Formula	Space group	Case	Theory	Remark	Result	lab value
Mn3Co6Ga2Sn	P-3m1	-2.4% uniaxial strain along [0001]	CHGNet 0.3.0 (machine-learned potential)	-	volume 12.2 Å³/atom	-
Ag2MgGeS4	C2	-	GGA-PBEsol	-	volume 21.7 Å³/atom	-
GaScCl6	R3	-	revPBE	-	mean electron effective mass 1.73 m_e	-
NiHf2	Fm-3m	-	GGA-PBEsol	-	lowest optical phonon at the zone centre (negative if imaginary) 151.0 cm⁻¹	-
Ni5ZnO8	F-43m	-	PBE+U	-	volume 10.2 Å³/atom	-
ordered Ga0.5Al0.5N	P3m1	P3m1 chemical order, 50% hetero-pairs	GW (G₀W₀@PBE)	-	computed band gap 4.04 eV	-
rock-salt TiN	Fm-3m	-	r²SCAN	-	volume 9.5 Å³/atom	volume = 9.51 Å³/atom (diffraction)
MgZnO2	R-3m	-	HSE06@PBE	-	computed band gap 4.18 eV	Mg0.5Zn0.5O (alloy): band gap = 4.5 eV (film)
InSbTe3	-	ultrathin sheet, isotropic in-plane strain of +1%	GGA-PBE	doubtful	electron affinity 4.54 eV	-
CdHgSTe	R3m	+3% biaxial strain in the (0001) plane	Stillinger-Weber (force field)	-	lowest optical phonon at the zone centre (negative if imaginary) 54.99 cm⁻¹	-
RbZn4As3	P4/mmm	uniaxial [110] strain of -1.6%	PBEsol+D3(BJ)	-	energy relative to the unstrained cell 0.836 meV/atom; uniaxial stress, positive in tension -0.715 GPa	-
Ag2Cu2Al	Immm	(100) biaxial strain, ε = -1.2%	DFT-LDA	-	density of states within about 0.2 eV of the Fermi level 0.274 states/eV per atom	-
Co11Pd3	P3m1	(0001) biaxial strain, ε = +2.4%	MACE-MPA-0 (machine-learned potential)	-	volume 12.4 Å³/atom	-
TiV2AlC2	P63/mmc	-	GGA-PBE	-	lattice constant a 2.967 Å; lattice constant c 18.09 Å	-
rock-salt NaF	Fm-3m	+1% biaxial strain in the (111) plane	GGA-PBEsol	-	computed band gap 5.86 eV	unstrained NaF (Fm-3m): band gap = 11.5 eV
Ba2PbSnO6	Fm-3m	-	GGA-PBE	-	bulk modulus 114 GPa	-
LiCuB2C2	Imm2	+1.6% uniaxial strain along [001]	PET-OMAD-S (machine-learned potential)	-	energy relative to the unstrained cell 2.552 meV/atom; uniaxial stress, positive in tension 6.382 GPa	-
vacancy-ordered double perovskite rubidium hexachlorotitanate	Fm-3m	-	PET-OMAD-S (machine-learned potential)	-	volume 27.0 Å³/atom	volume = 27.13 Å³/atom (diffraction)
HfZrN2	C2/m	+1% uniaxial strain along [100]	PET-OMAD-S (machine-learned potential)	-	energy relative to the unstrained cell 1.004 meV/atom; uniaxial stress, positive in tension 2.757 GPa	-
Ba2CdAs2	Cmc21	-	HSE06@PBE	-	computed smallest direct gap 1.044 eV	-
YLaSiGeO7	P1	+3.6% (010) biaxial strain, out-of-plane dimension fixed	MACE-MPA-0 (machine-learned potential)	-	energy relative to the unstrained cell 27.14 meV/atom; mean in-plane stress, positive in tension 7.632 GPa	-
ordered Mg0.25Cd0.75Te	P3m1	uniaxial [11-20] strain of +3%	HSE06@PBE	-	computed band gap 1.53 eV	-
Zr3N2O3	Cmcm	at 6 GPa	GGA-PBE	-	density 5.171 g/cm³; mean distance to the nearest neighbour 2.090 Å; mean distance from the Zr site to its 6 nearest neighbours 2.142 Å	-
SnSiGe2	P3m1	at 1.5 GPa	MACE-MPA-0 (machine-learned potential)	-	volume 24.8 Å³/atom	-